DFT results

| compound | space group | system | functional | remark | result | measured |
|---|---|---|---|---|---|---|
| MgCdSSe | No. 156 | (101̄0) biaxial strain, ε = -1.6% | PBE | - | lattice parameter c 6.755 angstrom; density ρ 3.966 g/cm³; average nearest-neighbor distance 2.538 angstrom; minimum first-shell distance around Cd 2.551 angstrom; longest Cd–neighbour distance in the first coordination sphere 2.628 angstrom; out-of-plane strain normal to (101̄0) 1.642 % | - |
| anatase titanium(IV) oxide | No. 141 | (100) biaxial strain, ε = -1.5% | r²SCAN | - | lattice parameter c 9.440 angstrom; density ρ 3.947 g/cm³; average nearest-neighbor distance 1.919 angstrom; minimum first-shell distance around Ti 1.906 angstrom; longest Ti–neighbour distance in the first coordination sphere 2.002 angstrom; out-of-plane strain normal to (100) 1.270 % | unstrained TiO2 (anatase, I41/amd): a = 3.785, c = 9.514 Å, density 3.9 g/cm³ (specific gravity) |
| Ti2HgN2 | P4mm | - | PBE | doubtful | lattice parameter c 5.582 angstrom | - |
| MnGaGe | P4/nmm | +0.5% biaxial strain in the (100) plane | PBE | - | lattice parameter c 5.903 angstrom; density ρ 7.135 g/cm³; average nearest-neighbor distance 2.534 angstrom; minimum first-shell distance around Ge 2.522 angstrom; longest Ge–neighbour distance in the first coordination sphere 2.791 angstrom; out-of-plane strain normal to (100) -0.428 % | unstrained MnGaGe (P4/nmm): a = 3.966, c = 5.885 Å |
| Li2MnFeO4 | P2 | -0.75% uniaxial strain along [010] | PBEsol | doubtful | lattice parameter c 4.119 angstrom; longest Fe–neighbour distance in the first coordination sphere 2.109 angstrom | - |
| PbSnTe₂ | No. 123 | -0.75% uniaxial deformation along [100] | PBEsol | - | lattice parameter c 6.371 angstrom; density ρ 7.487 g/cm³; average nearest-neighbor distance 3.180 angstrom; minimum first-shell distance around Sn 3.180 angstrom; longest Sn–neighbour distance in the first coordination sphere 3.186 angstrom; mean transverse normal strain 0.234 % | - |
| LuAlO₃ (lutetium orthoaluminate) | No. 194 | (101̄0) biaxial strain, ε = -1% | r²SCAN | - | lattice parameter c 11.37 angstrom; density ρ 7.393 g/cm³; average nearest-neighbor distance 1.913 angstrom; minimum first-shell distance around Al 1.807 angstrom; longest Al–neighbour distance in the first coordination sphere 1.964 angstrom; out-of-plane strain normal to (101̄0) 1.015 % | unstrained LuAlO3 (P63/mmc): a = 3.614, c = 10.5 Å; unstrained LuAlO3 (perovskite, Pnma): density 8.3 g/cm³ (single crystal, Ce-activated) |
| Nb₄N₅ | No. 87 | (100) biaxial strain, ε = -3% | PBE | - | lattice parameter c 4.162 angstrom; density ρ 7.518 g/cm³; average nearest-neighbor distance 2.075 angstrom; minimum first-shell distance around N 2.046 angstrom; longest N–neighbour distance in the first coordination sphere 2.245 angstrom; out-of-plane strain normal to (100) 1.743 % | unstrained Nb4N5 (I4/m): a = 6.873, c = 4.298 Å (diffraction) |
| Ta₃AlC₂ MAX phase | - | (101̄0) biaxial strain, ε = -1.2% | PBE | - | lattice parameter c 19.03 angstrom; density ρ 12.51 g/cm³; average nearest-neighbor distance 2.292 angstrom; minimum first-shell distance around Al 2.829 angstrom; longest Al–neighbour distance in the first coordination sphere 3.108 angstrom; out-of-plane strain normal to (101̄0) 0.725 % | unstrained Ta3AlC2 (P63/mmc): a = 3.1, c = 19.2 Å (293 K, diffraction), density 12.2 g/cm³ (theoretical density from lattice parameters) |
| NiO (nickel monoxide) | No. 131 | -2% uniaxial deformation along [100] | PBEsol | - | lattice parameter c 4.992 angstrom; density ρ 6.530 g/cm³; average nearest-neighbor distance 1.857 angstrom; minimum first-shell distance around Ni 1.854 angstrom; longest Ni–neighbour distance in the first coordination sphere 1.867 angstrom; mean transverse normal strain 0.489 % | unstrained NiO (Fm-3m): density 6.8 g/cm³ (theoretical density) |
| ordered Mg₀.₂₅Zn₀.₇₅O | No. 160 | (101̄0) biaxial strain, ε = -0.5% | PBE | - | lattice parameter c 31.79 angstrom; density ρ 4.809 g/cm³; average nearest-neighbor distance 1.994 angstrom; minimum first-shell distance around Mg 1.983 angstrom; longest Mg–neighbour distance in the first coordination sphere 1.987 angstrom; out-of-plane strain normal to (101̄0) 0.511 % | - |
| BaSrTi₂O₆ (BST 50/50) | No. 99 | +1.2% uniaxial deformation along [100] | PBE | - | lattice parameter c 8.122 angstrom; density ρ 5.389 g/cm³; average nearest-neighbor distance 2.081 angstrom; minimum first-shell distance around O 1.813 angstrom; longest O–neighbour distance in the first coordination sphere 2.010 angstrom; mean transverse normal strain -0.460 % | - |
| MnTe (manganese monotelluride) | No. 194 | - | PBEsol | doubtful | lattice parameter c 6.240 angstrom; longest Mn–neighbour distance in the first coordination sphere 3.120 angstrom | a = 4.12, c = 6.7 Å (NiAs type, composition may deviate from nominal) |
| ordered Mg₀.₅Zn₀.₅Te | No. 166 | - | r²SCAN | doubtful | lattice parameter c 20.34 angstrom | - |
| Sc₂GaAlO₆ | No. 187 | (101̄0) biaxial strain, ε = +0.75% | PBEsol | - | lattice parameter c 11.71 angstrom; density ρ 4.362 g/cm³; average nearest-neighbor distance 1.944 angstrom; minimum first-shell distance around Al 1.867 angstrom; longest Al–neighbour distance in the first coordination sphere 1.883 angstrom; out-of-plane strain normal to (101̄0) -0.697 % | - |
| chalcopyrite CuGaS2 | I-42d | +2.4% biaxial strain in the (100) plane | r²SCAN | - | lattice parameter c 10.76 angstrom; density ρ 4.326 g/cm³; average nearest-neighbor distance 2.309 angstrom; minimum first-shell distance around S 2.308 angstrom; longest S–neighbour distance in the first coordination sphere 2.313 angstrom; out-of-plane strain normal to (100) -2.842 % | unstrained CuGaS2 (I-42d): a = 5.34, c = 10.47 Å (experimental value quoted from Hahn et al.); unstrained CuGaS2 (chalcopyrite, I-42d): density 4.29 g/cm³ |
| KLaSn₂O₆ | No. 123 | (100) biaxial strain, ε = -0.8% | PBEsol | - | lattice parameter c 8.110 angstrom; density ρ 6.412 g/cm³; average nearest-neighbor distance 2.175 angstrom; minimum first-shell distance around La 2.668 angstrom; longest La–neighbour distance in the first coordination sphere 2.858 angstrom; out-of-plane strain normal to (100) 0.474 % | - |
| Ba₂TiTaO₆ | No. 123 | (100) biaxial strain, ε = +1% | PBE | - | lattice parameter c 8.240 angstrom; density ρ 7.269 g/cm³; average nearest-neighbor distance 2.185 angstrom; minimum first-shell distance around Ba 2.805 angstrom; longest Ba–neighbour distance in the first coordination sphere 2.993 angstrom; out-of-plane strain normal to (100) -0.585 % | - |
| Fe₂Co₃Ga | No. 123 | (100) biaxial strain, ε = +1.5% | PBEsol | - | lattice parameter c 8.503 angstrom; density ρ 8.785 g/cm³; average nearest-neighbor distance 2.433 angstrom; minimum first-shell distance around Ga 2.488 angstrom; longest Ga–neighbour distance in the first coordination sphere 2.488 angstrom; out-of-plane strain normal to (100) -1.746 % | - |
| AlB₂As₃ | No. 187 | - | PBE+D3(BJ) | doubtful | lattice parameter c 21.21 angstrom | - |
| CaCN₂ (calcium carbodiimide) | No. 166 | +2.4% uniaxial deformation along [112̄0] | PBE | - | lattice parameter c 14.81 angstrom; density ρ 2.209 g/cm³; average nearest-neighbor distance 1.547 angstrom; minimum first-shell distance around C 1.237 angstrom; longest C–neighbour distance in the first coordination sphere 1.237 angstrom; mean transverse normal strain -0.555 % | unstrained CaCN2 (R-3m): a = 3.701, c = 14.714 Å (diffraction), density 2.292 g/cm³ (293 K) |
| LiBiTiSnO₆ | No. 146 | +1.5% uniaxial deformation along [112̄0] | r²SCAN | - | lattice parameter c 27.71 angstrom; density ρ 6.576 g/cm³; average nearest-neighbor distance 1.992 angstrom; minimum first-shell distance around Li 2.078 angstrom; longest Li–neighbour distance in the first coordination sphere 2.709 angstrom; mean transverse normal strain -0.188 % | - |
| Al3AsSb2 | P3m1 | -3% biaxial strain in the (10-10) plane | PBEsol | - | lattice parameter c 10.10 angstrom; density ρ 4.234 g/cm³; average nearest-neighbor distance 2.528 angstrom; minimum first-shell distance around Sb 2.598 angstrom; longest Sb–neighbour distance in the first coordination sphere 2.619 angstrom; out-of-plane strain normal to (101̄0) 2.254 % | - |
| Cs₄BiTaCl₁₂ | No. 166 | (0001) biaxial strain, ε = -0.5% | PBE | doubtful | lattice parameter c 38.76 angstrom | - |